Formula, Symmetry, Case, Theory, Remark, Result, observed
RbNdO2, R-3m, -, PBEsol, -, volume 17.9 Å³/atom, volume = 18.70 Å³/atom (diffraction)
SnGe3Se3Te, R3m, -, SevenNet-l3i5 (machine-learned potential), -, single-crystal elastic constant C44 16.42 GPa; ν_VRH 0.310; longitudinal wave velocity of the polycrystalline aggregate 3.187 km s⁻¹; transverse elastic wave velocity in the polycrystal 1.671 km s⁻¹; θD from elastic constants 187.3 K, -
In2Ga2PSb3, R-3m, -, vdW-DF2, -, electronic density of states near the Fermi level (within about 0.4 eV) 0.520 states/eV per atom, -
Y2TeSe2, C2/m, -, HSE06, -, calculated energy band gap 1.34 eV, -
ordered Sn0.5Ge0.5O2(001) surface, C2/m, film thickness 14.8 Å, r²SCAN, -, electron affinity (EA) 5.63 eV, -
HfPdAs(10-10) surface, P-62m, film thickness 17.2 Å, r2SCAN+SOC, doubtful: it includes the strain energy of another functional's geometry, surface formation energy 1.56 J/m2, -
SnAsSe3, P63mc, "sheet, 1 layer", LDA, doubtful, WF 5.11 eV, -
Ga3Al2N2SbP2, Cm, -, r²SCAN, -, calculated density 4.583 g cm⁻³; mean nearest-neighbour distance 2.103 angstrom; lattice parameter a 19.23 angstrom; cell length b 3.592 angstrom; unit-cell parameter c 5.170 angstrom; conventional unit cell angle β 105.5 deg, -